DFT results

L10 AuCu, P = 6 GPa by PET-OMat-S (machine-learned potential) => average volume per atom 14.3 Å3/atom; vs measured: AuCu (P4/mmm) at ambient pressure: volume = 14.39 Å³/atom (diffraction)
ScAuH2F2 (R3m), at 1.5 GPa by MACE-MPA-0+D3(BJ) (machine-learned potential) => average volume per atom 12.5 Å3/atom
rhombohedral PtAgCu3 (R3m), (11-20) biaxial strain, ε∥ = +3.6%, ε⊥ = 0 by r²SCAN => density of states within about 0.2 eV of the Fermi energy 0.326 states/eV per atom
rhombohedral ordered AlP0.5As0.5 (R3m) by GW (G0W0@PBE) => computed band-gap energy 2.08 eV
orthorhombic Pb3SnSe4 (Cmmm) by PET-OMat-S (machine-learned potential) => G_Hill 22.68 GPa, Young's modulus (Voigt–Reuss–Hill average) 58.04 GPa, ν_VRH 0.280, polycrystalline longitudinal sound velocity 3.158 km/s, vt (polycrystal) 1.746 km/s, Debye temperature from elastic constants 187.5 K
monoclinic TaVS5 (C2/m) by PET-MAD-S 1.6 (machine-learned potential) => lowest ω_opt(Γ) (< 0 if imaginary) -113.0 cm^-1
ZrC (F-43m), on the lattice of TiC by GGA-PBEsol => nearest-neighbor distance averaged over all atoms 2.029 Å, ⟨dNN⟩ (Zr site, 4-fold coordination) 2.029 Å
rhombohedral RhCo (R-3m), P = 3 GPa by GGA-PBEsol => magnetic moment 1.06 μB/atom